{"compound": "AlSc2N3", "space_group": "Pmmm", "method": "r2SCAN", "lowest optical phonon at the zone centre (negative if imaginary) [cm⁻¹]": -60.89}
{"compound": "CaMnF6", "space_group": "R-3", "system": "-1.5% uniaxial strain along [0001]", "method": "PBEsol", "lowest optical phonon at the zone centre (negative if imaginary) [cm⁻¹]": 69.85}
{"compound": "3R-WS2", "space_group": "R3m", "method": "rev-vdW-DF2", "lowest optical phonon at the zone centre (negative if imaginary) [cm⁻¹]": 290.5, "mean lattice thermal conductivity at 300 K [W/(m K)]": 120.3, "lattice thermal conductivity across the c axis at 300 K [W/(m K)]": 178.8, "mean lattice thermal conductivity at 300 K with a single isotope of each element [W/(m K)]": 165.8, "experiment": "WS2 (P63/mmc): thermal conductivity 53 W/(m K) (bilayer), thermal conductivity 124 W/(m K) (in the basal plane, 295 K)"}
{"compound": "Ga6InP7", "space_group": "R3m", "method": "r2SCAN", "lowest optical phonon at the zone centre (negative if imaginary) [cm⁻¹]": 42.02}
{"compound": "AlZnCuIr", "space_group": "I-4m2", "system": "keeping the IrCuZnGa lattice", "method": "PBEsol", "lowest optical phonon at the zone centre (negative if imaginary) [cm⁻¹]": 103.0}
{"compound": "In2SnPd", "space_group": "Cmmm", "method": "r2SCAN", "lowest optical phonon at the zone centre (negative if imaginary) [cm⁻¹]": -46.95}
{"compound": "Sn2Ru2LaCa", "space_group": "P4mm", "system": "(001) biaxial strain, ε = +4.5%", "method": "MACE-MPA-0 (machine-learned potential)", "lowest optical phonon at the zone centre (negative if imaginary) [cm⁻¹]": 62.53}
{"compound": "CdLiRbO2", "space_group": "C2/m", "system": "(001) biaxial strain, ε = +1%", "method": "r2SCAN", "lowest optical phonon at the zone centre (negative if imaginary) [cm⁻¹]": 50.48, "mean electronic relative permittivity": 3.543, "long-wavelength refractive index (mean over directions)": 1.882}
{"compound": "Zr3HfO", "space_group": "Pm-3m", "method": "BEEF-vdW", "lowest optical phonon at the zone centre (negative if imaginary) [cm⁻¹]": 134.9}
{"compound": "L12 AgCu3", "space_group": "Pm-3m", "method": "HSE06", "lowest optical phonon at the zone centre (negative if imaginary) [cm⁻¹]": 123.4}
{"compound": "TaHfLuO6", "space_group": "P4_2nm", "method": "r2SCAN", "lowest optical phonon at the zone centre (negative if imaginary) [cm⁻¹]": 66.90, "mean electronic relative permittivity": 4.497, "long-wavelength refractive index (mean over directions)": 2.120, "birefringence (extraordinary less ordinary index)": 0.102}
{"compound": "BeScAlSe4", "space_group": "I-4", "method": "BEEF-vdW", "lowest optical phonon at the zone centre (negative if imaginary) [cm⁻¹]": 73.90}
{"compound": "PdLaSi", "space_group": "P-6m2", "system": "uniaxially strained by -2.4% along [1-100]", "method": "HSE06", "lowest optical phonon at the zone centre (negative if imaginary) [cm⁻¹]": 96.63}
{"compound": "AlZnSr4", "space_group": "P4/mmm", "method": "PET-OMat-S (machine-learned potential)", "lowest optical phonon at the zone centre (negative if imaginary) [cm⁻¹]": 36.24}
{"compound": "TiCu2Al3", "space_group": "P4/mmm", "method": "PBEsol", "lowest optical phonon at the zone centre (negative if imaginary) [cm⁻¹]": 115.2, "resistivity from phonons at 300 K (in the basal plane) [μΩ cm]": 19.48, "resistivity from phonons at 300 K (along c) [μΩ cm]": 19.76, "electron-phonon coupling constant λ": 0.370, "electrons' mean free path at 300 K [nm]": 7.120}
{"compound": "Al2Ag2SSe3", "space_group": "C2", "method": "PBEsol", "lowest optical phonon at the zone centre (negative if imaginary) [cm⁻¹]": 23.44}